First-principles data

Task: estimate the HSE06 result for the Nb-In compound Nb$_3$In (Pm-3n, no. 223) (+1% biaxial strain in the (110) plane).
Answer: calculated band gap 0.00 eV
When unstrained Nb3In (Pm-3n) is measured, the band gap is 0 eV (a metal, no gap).

Q: What does r²SCAN+D3(BJ) give for Mo$_3$SnS$_7$Te (P3m1, no. 156) (-0.5% uniaxial strain along [1-100])?
A: The calculated band gap is 0.00 eV.

Q: What does HSE06+D3(BJ) give for AsSeCl (C2/m, no. 12)?
A: The calculated band gap is 1.52 eV.

Task: estimate the HSE06 result for B4P2AsSb (Pmm2) (at 10 GPa).
Answer: calculated band gap 1.26 eV